Calculated properties

LaAuO3 in Pm-3m | MS-PBEl | cell volume per atom: 14.2 Å³ per atom; vs observed: LaAuO3 (Pbcm): volume = 15.02 Å³/atom (diffraction)
Mo2 Se8 Sn1 W1 in P3m1 | r2SCAN+D3(BJ) | cell volume per atom: 21.7 Å³ per atom